DFT results

Compound  Symmetry  Case  Functional  Result  experiment
MgGeO3 (magnesium metagermanate)  -  slab model of the (110) surface, about 8 Å thick  GGA-PBEsol  cell length a 4.892 angstrom; b lattice parameter 6.945 angstrom; mean nearest-neighbour (NN) spacing 1.853 angstrom; thickness d from the bottommost to the topmost atom 7.428 angstrom  -
Zr2TiMnS6  R3  Co substituting for Mn, 1 in 4  GGA-PBEsol  cell length a 6.126 angstrom; cell length c 17.35 angstrom; average nearest-neighbor distance at the 6-coordinate dopant site 2.430 angstrom; ΔV/V (per-atom volumes) -0.851 %  -
InGaTe2  I4/mcm  -  GGA-PBEsol  cell length a 8.264 angstrom; cell length c 6.678 angstrom; density ρ 6.405 g cm⁻³; mean nearest-neighbour (NN) spacing 2.826 angstrom; shortest interatomic distance 2.655 angstrom  -
TlAuSb  Pna21  Pb dopant on a Tl site (site 2 of 2), 1 in 8  r²SCAN  cell length a 6.641 angstrom; b lattice parameter 14.57 angstrom; cell length c 6.638 angstrom; average nearest-neighbor distance at the 4-coordinate dopant site 3.006 angstrom; ΔV/V (per-atom volumes) -0.167 %  -
SrMn2Sb2  P-3m1  -  r²SCAN  cell length a 4.587 angstrom; cell length c 7.755 angstrom  a = 4.589, c = 7.753 Å (trigonal CaAl2Si2-type, 300 K, hexagonal setting, powder XRD)
CdSnPAs  I212121  Se substituting for As, 1 in 8  r²SCAN  cell length a 5.991 angstrom; b lattice parameter 6.083 angstrom; cell length c 11.92 angstrom; average nearest-neighbor distance at the 4-coordinate dopant site 2.730 angstrom; ΔV/V (per-atom volumes) 0.966 %  -
Ag2NaAsO4  I-42m  -  r²SCAN  cell length a 4.893 angstrom; cell length c 10.05 angstrom  -
Hf4VC5  I4/mmm  -  r²SCAN  cell length a 3.234 angstrom; cell length c 22.65 angstrom; density ρ 11.56 g cm⁻³; mean nearest-neighbour (NN) spacing 2.206 angstrom; shortest interatomic distance 2.130 angstrom  -
SnZnPSb  Cc  Ge dopant on a P site, 1 in 8  r²SCAN  cell length a 8.496 angstrom; b lattice parameter 8.431 angstrom; cell length c 7.334 angstrom; average nearest-neighbor distance at the 4-coordinate dopant site 2.540 angstrom; ΔV/V (per-atom volumes) 0.618 %  -
tetragonal yttrium dicarbide  I4/mmm  N dopant on a C site, 1 in 16  r²SCAN  cell length a 3.666 angstrom; cell length c 6.165 angstrom; avg. dopant–NN distance 1.298 angstrom; ΔV/V (per-atom volumes) -0.830 %  -
SrV2P4O14  P-1  As substituting for P (site 1 of 2), 1 in 8  GGA-PBEsol  cell length a 4.832 angstrom; b lattice parameter 7.185 angstrom; cell length c 7.786 angstrom; average nearest-neighbor distance at the 4-coordinate dopant site 1.698 angstrom; ΔV/V (per-atom volumes) 0.575 %  -
Pt3Cs2S4  Fmmm  Cl dopant on a S site, 1 in 16  r²SCAN  cell length a 6.436 angstrom; b lattice parameter 10.98 angstrom; cell length c 14.16 angstrom; average nearest-neighbor distance at the 3-coordinate dopant site 2.888 angstrom; ΔV/V (per-atom volumes) 1.256 %  -
Al5Cu3  C2/m  -  r²SCAN  cell length a 11.34 angstrom; b lattice parameter 2.768 angstrom; cell length c 8.764 angstrom; density ρ 4.847 g cm⁻³; mean nearest-neighbour (NN) spacing 2.570 angstrom; β (conventional cell) 125.8 °  -
Co5Rh3Ru2  P3m1  Ni dopant on a Ru site (site 2 of 2), 16.7% Ni  r²SCAN  cell length a 2.623 angstrom; cell length c 20.71 angstrom; average nearest-neighbor distance at the 12-coordinate dopant site 2.593 angstrom; ΔV/V (per-atom volumes) -0.945 %  -
La2CaO4  Fd-3m  Cl dopant on an O site, 1 in 16  HSE  cell length a 10.18 angstrom; average nearest-neighbor distance at the 4-coordinate dopant site 2.880 angstrom; ΔV/V (per-atom volumes) 1.525 %  -
Rh6SrSb3As  P-6m2  Pt dopant on a Rh site (11-fold site), 1 in 18  r²SCAN  cell length a 7.518 angstrom; cell length c 4.000 angstrom; average nearest-neighbor distance at the 11-coordinate dopant site 2.884 angstrom; ΔV/V (per-atom volumes) 0.428 %  -